DFT results

In3GaAl2AsP5 (Cm) | SCAN+rVV10 (remark: doubtful: it includes the strain energy of another functional's geometry) | formation energy: -0.4 eV/atom
Al5NAs4 (Cm), (010) surface, 5.8 Å film | vdW-DF3-opt2 | ionization potential: 5.5 eV
HfZr2TiSi8 (Amm2), Nb substituting for Zr, 1 in 8 | TM | density of states within about 0.4 eV of the Fermi level: 0.308 states/eV per atom
ZrIrCuAl (F-43m), (110) surface, 8.9 Å film | HSEsol | density of states within about 0.2 eV of the Fermi level: 0.407 states/eV per atom
Hf4NbMoN6 (Amm2) | r2SCAN+SOC | density of states within about 0.4 eV of the Fermi level: 0.303 states/eV per atom
CHf2Rh6 (Fm-3m) | vdW-DF3-opt1 | density of states within about 0.2 eV of the Fermi level: 0.674 states/eV per atom
AgHfPd14 (P4/mmm), neutral vacant Pd site (site 3 of 5), 32-atom supercell, elemental reference states | MACE-MPA-0 (machine-learned potential) | formation energy: 1.3 eV
Ag2Al6Ga (C2/m), neutral N interstitial, 27-atom supercell, elemental reference states | GAM (remark: doubtful: it includes the strain energy of another functional's geometry) | formation energy: 1.7 eV
In2Sn7 (P-31m), (10-10) facet, 9.9 Å thin film | LDA (remark: doubtful: the cells may differ in a second way, such as a distortion that only some of them made, so their differences needn't come from the stated change) | work function: 4.0 eV
GdGeSc (I4/mmm) | PBEsol | density of states within about 0.2 eV of the Fermi level: 0.838 states/eV per atom | spin polarisation near the Fermi level: 14.05 % | largest spin moment on one atom: 7.280 μB
Pt2SSe3 (P2_1/m), two-dimensional (2D) nanosheet, 2-layer-thick film | LDA | ionization potential: 5.4 eV
CrHfN4VZr (Pmm2) | r2SCAN+rVV10 | magnetic moment: 0.6 μB/atom
Cu2HfS2Se (C2/m), (001) surface, 19.9 Å film | TM | computed band gap: 0.7 eV
MgY4Zn2Al (R-3m), (10-10) surface, 4.4 Å film | HSEsol (remark: doubtful: it includes the strain energy of another functional's geometry) | surface energy: 1.3 J/m2
Ta2NbN3 (P63/mmc), Sb substituting for Ta, 1 in 16 | HSE06 | substitution energy: 6.3 eV
cubic perovskite BaMoO3 (Pm-3m), Hf substitutional on Mo, on 1 of 8 sublattice sites | LDA | density of states within about 0.4 eV of the Fermi level: 0.375 states/eV per atom
Cd5S5TeZn (P3m1), Ag substitutional on Cd (site 3 of 5), on 1 of 20 sublattice sites | PET-OMat-S+D3(BJ) (machine-learned potential) | substitution energy: 1.4 eV
Ge3SnTe4 (Pm), neutral vacant Sn site, 32-atom supercell, elemental reference states | HSE06 (remark: doubtful: it includes the strain energy of another functional's geometry) | formation energy: 0.8 eV
Ba3Hf2O9V (P-3m1), neutral native Hf interstitial, supercell size: 30 atoms | r2SCAN | spin polarisation near the Fermi level: 61.63 % | net spin moment of the cell: 4.013 μB | largest spin moment on one atom: 1.671 μB
SiTi2Zn5 (Pbam) | PBEsol | volume: 14 Å³/atom
AsKLi2 (Pmmn), Mn substitutional on Li, on 1 of 32 sublattice sites | PBEsol | substitution energy: 2.0 eV
In2SSe (Pmn2_1) | rVV10 | computed band gap: 0.2 eV
Sc2ZrNiAu2Al3, (010) film, about 12 Å thick ({10-10} on the underlying hexagonal axes) | LDA | work function: 3.4 eV
Br3SbSr3 (Pm-3m), neutral Sb on the Br site, 28-atom supercell, elemental reference states | vdW-DF-cx | formation energy: 4.5 eV
AlAs3In5Sb3 (Amm2) | LDA | density of states within about 0.4 eV of the Fermi level: 0.358 states/eV per atom
F6Tl2Zr (P-3m1), (10-10) facet, 10.5 Å thin film | vdW-DF3-opt2 | ionization potential: 7.7 eV
gamma-AlTi, K substitutional on Ti, on 1 of 16 sublattice sites | r2SCAN+SOC | substitution energy: 4.6 eV
SrRhGa3 (I4mm), neutral Rh vacancy, 25-atom cell | rMS-RPBEl | density of states within about 0.4 eV of the Fermi level: 0.508 states/eV per atom
Al4Ir3Ru3Ti2 (Imm2), neutral vacant Ru site (site 2 of 3), supercell size: 24 atoms | HSEsol | density of states within about 0.4 eV of the Fermi level: 0.142 states/eV per atom
Au3Ca2Ga4In (P-4m2), Tl substitutional on In, on 1 of 4 sublattice sites | r2SCAN+SOC (remark: doubtful: it includes the strain energy of another functional's geometry) | substitution energy: 0.6 eV
CoMoNb2 (Fm-3m), (1 1 0) facet, 6.6 Å thin film | HISS | magnetic moment: 0.3 μB/atom
CoFeNi (P4/mmm) | MACE-MPA-0 (machine-learned potential) | shear modulus (Hill average): 78.31 GPa | Young's modulus (Hill average): 204.9 GPa | elastic constant C11: 317.0 GPa | elastic constant C12: 71.40 GPa | elastic constant C13: 144.6 GPa | elastic constant C33: 251.0 GPa [lab value: CoFeNi (alloy, Fm-3m): shear modulus = 65 GPa (isotropic average from single-crystal sound velocities); CoFeNi (fcc, Fm-3m): Young's modulus = 162.3 GPa (tensile test)]